DFT results

| crystal | symmetry | system | method | remark | result | measured |
|---|---|---|---|---|---|---|
| Pb₅C₂Ge₂Sn | R3m | - | rSCAN | doubtful: it includes the strain energy of another functional's geometry | formation energy per atom 0.9 eV/atom | - |
| ScPb₂NbO₆ | Amm2 | - | MACE-MPA-0 (machine-learned potential) | without LO-TO splitting | highest Γ-point phonon frequency 696 cm^-1 | - |
| TiMo₂ReS₈ | P3m1 | - | PBE+D3(BJ) | - | net magnetic moment μ 0.0 μ_B/atom | - |
| PtPd₂NiSi₄ | Pm | - | DFT (r2SCAN) | - | DOS within ~0.2 eV of EF 0.254 states/eV per atom | - |
| LaY | P3m1 | [11̄00], [112̄0] shear strain component = +2.25% | MS2 | doubtful | average vF 2.240 10⁵ m/s | - |
| Mn₃PO₇ | R3m | - | DFT (r2SCAN) | - | maximum local spin moment 3.840 μ_B | - |
| Cs2NaPb3I9 | P-3m1 | - | DFT-PBE | - | V/N 52 Å³ per atom | - |
| Mn₅Co₄Ni | P4/mmm | - | DFT-PBE | - | calculated VBM–CBM gap 0.0 eV | - |
| TiMo | Cmmm | [100], [010] shear strain component = +2.25% | EAM (force field) | doubtful: it relaxed to a cell whose proportions differ from the given one's by over 8% | strain-induced change in total energy 2.435 meV per atom; shear stress 2.101 GPa | - |
| MoSSe | P6̄m2 | ε_biax = -2.4% in the (0001) plane, all other strains zero | PBE+D3(BJ) | - | lowest optical-branch frequency at the BZ center (negative for an imaginary mode) 38.76 cm^-1 | - |
| RbCoHfF7 | Cmcm | - | DFT (r2SCAN) | - | maximum local spin moment 2.770 μ_B | - |
| WC-type NbN | - | - | DFT-PBE | - | mass per unit volume 8.119 g/cc; nearest-neighbor distance averaged over all atoms 2.235 Å; length of lattice vector a 2.960 Å; cell parameter along the c axis 2.881 Å; shortest interatomic distance involving Nb 2.235 Å | a = 2.94, c = 2.79 Å (diffraction); NbN (fcc, Fm-3m): density = 8.4 g/cm³ (298 K) |
| InGaN2 | P3m1 | -1.5% uniaxial strain along [1-100] | GFN1-xTB (tight binding) | - | V/N 15 Å³ per atom | - |
| ScBN₂ | P6̄2m | - | DFT (LDA) | - | V/N 10 Å³ per atom | - |
| ZrTaCu2 | P4mm | +3% biaxial strain in the (001) plane, other dimensions held | DFT-PBEsol | - | DOS within ~0.4 eV of EF 0.954 states/eV per atom; strain-induced change in total energy 26.24 meV per atom; mean in-plane stress (negative in compression) 8.456 GPa | - |
| Co3Cu3Sb2 | P-4m2 | - | MACE-MPA-0 (machine-learned potential) | - | lowest optical-branch frequency at the BZ center (negative for an imaginary mode) 85.74 cm^-1 | - |
| CuFeSeTe | Pmm2 | ε_biax = +1.6% in the (001) plane, all other strains zero | rev-vdW-DF2 | - | nearest-neighbor distance averaged over all atoms 2.468 Å; shortest center-to-vertex distance in the Se coordination polyhedron 2.424 Å; longest Se bond length in the first coordination shell 2.432 Å | - |
| In₃Ga₂AlP₆ | Cm | - | PET-OMAD-S (machine-learned potential) | - | V/N 23 Å³ per atom | - |
| Na6S5O | P31m | -1.5% biaxial strain in the (0001) plane, other dimensions held | DFT-PBE | - | average ε∞ 3.661; n_avg (long-wavelength limit, mean over directions) 1.913 | - |
| AlBN₂ | P3̄m1 | - | PBE+D3(BJ) | - | hole effective mass (harmonic mean over directions) 2.491 mₑ | - |
| Mg₃CdZn₄O₈ | Pm | [001], [010] shear strain component = +4.5% | SevenNet-0+D3(BJ) (machine-learned potential) | - | strain-induced change in total energy 2.904 meV per atom; shear stress 1.649 GPa | - |
| cubic NaAsF6 | Fm-3m | on the lattice of NaPF6 | DFT-PBEsol | - | nearest-neighbor distance averaged over all atoms 1.798 Å; mean As-site bond distance (CN = 6) 1.745 Å | - |
| TaWO4 | - | sheet | RPBE | - | E_vac − EF 6.9 eV | - |
| MgZn₂N₂ | P3̄m1 | - | DFT (r2SCAN) | - | V/N 11 Å³ per atom | - |
| NbTa₂Al₆ | C222 | - | DFT (r2SCAN) | - | mass per unit volume 6.840 g/cc; nearest-neighbor distance averaged over all atoms 2.708 Å; length of lattice vector a 4.965 Å; unit-cell parameter b 8.694 Å; cell parameter along the c axis 6.937 Å; mean Ta-site bond distance (CN = 10) 2.817 Å | - |
| CsIF₂ | R3̄m | - | DFT-PBEsol | - | lowest optical-branch frequency at the BZ center (negative for an imaginary mode) 41.44 cm^-1 | - |
| NbRu2Al | P4/mmm | +6.75% shear strain between [110] and [001] | PET-OMAD-S (machine-learned potential) | - | lowest optical-branch frequency at the BZ center (negative for an imaginary mode) 161.2 cm^-1 | - |
| ordered CoSi₀.₅Ge₀.₅ | Pmc2₁ | uniaxially strained by -0.8% along [100] | PET-OMat-S (machine-learned potential) | - | V/N 12 Å³ per atom | - |
| ZrTe | Fm-3m | - | revTPSS | - | V/N 25 Å³ per atom | ZrTe (P-6m2): volume = 23.68 Å³/atom (diffraction) |
| ordered KCl₀.₅Br₀.₅ | P4mm | - | DFT (LDA) | - | formation energy per atom -2.3 eV/atom | - |
| Ag3AsSe3 | R3c | - | DFT-PBE | - | hole effective mass (harmonic mean over directions) 0.575 mₑ | - |
| CrNbS4 | P-6m2 | at 6 GPa | rVV10 | doubtful | lowest optical-branch frequency at the BZ center (negative for an imaginary mode) 39.38 cm^-1 | - |